CsCoTlF6 (Imma)
functional: PBE+U
maximum site-projected spin moment: 2.780 μ_B

Rb₂KFeF₆ (Fm3̄m), cell parameters taken from Rb₂KScF₆
functional: GGA-PBEsol
maximum site-projected spin moment: 3.921 μ_B

MnCl2 (P-3m1), on the lattice of TiCl2
functional: LDA+U
maximum site-projected spin moment: 4.528 μ_B

CrZrO3 (Pnma)
functional: r2SCAN+rVV10
remark: not the ground state
maximum site-projected spin moment: 3.673 μ_B

FeHf₂NbO₈ (Cmm2)
functional: GGA-PBEsol
maximum site-projected spin moment: 3.983 μ_B

CuBrCl, 2D sheet
functional: GGA-PBEsol
maximum site-projected spin moment: 0.373 μ_B

Tl₃V₅O₁₄ (P31m)
functional: r²SCAN
maximum site-projected spin moment: 0.000 μ_B

La₂OsCo₃ (P6₃/mmc)
functional: GGA-PBE
maximum site-projected spin moment: 0.000 μ_B

EuCo₂As₂ (I4/mmm)
functional: r²SCAN
maximum site-projected spin moment: 6.459 μ_B

lead nickel tungstate (Pb₂NiWO₆) (Fm3̄m)
functional: PBE0
maximum site-projected spin moment: 1.745 μ_B

Ba₄Pb₃CrO₁₂ (P2/m)
functional: PBE+U
maximum site-projected spin moment: 2.170 μ_B

NaGdSSe (R3m), (0001) plane strained biaxially by +3%
functional: GGA-PBEsol
maximum site-projected spin moment: 6.771 μ_B
elastic strain energy: 12.73 meV per atom
mean biaxial stress (tension positive): 2.813 GPa

Ni₂Cu₂N (P4/mmm), +1.6% uniaxial deformation along [110], cell otherwise fixed
functional: GGA-PBEsol
maximum site-projected spin moment: 0.240 μ_B
elastic strain energy: 2.217 meV per atom
tension-positive uniaxial stress: 4.109 GPa

cerium(III) oxychloride (CeOCl) (P4/nmm)
functional: revTPSS
maximum site-projected spin moment: 0.964 μ_B

MnSeO4 (Cmcm), spins ferromagnetic
functional: WC
maximum site-projected spin moment: 4.386 μ_B
experimental value: MnSeO4 (α, NiSO4 type, Cmcm): ordered moment = 4.76 μB (for Mn, 5 K, neutron diffraction)

trimanganese tetroxide (Mn₃O₄) (Fdd2), -2.4% uniaxial deformation along [001]
functional: GGA-PBEsol
remark: doubtful: differences from other cells or methods may come from unequal k-meshes, smearings or other settings
maximum site-projected spin moment: 3.545 μ_B
experimental value: Mn3O4 (I41/amd): ordered moment = 4.2 μB (give or take 0.1, for Mn²⁺ on the tetrahedral site, the largest, at 10 K, by neutron diffraction, on a powder of the natural mineral)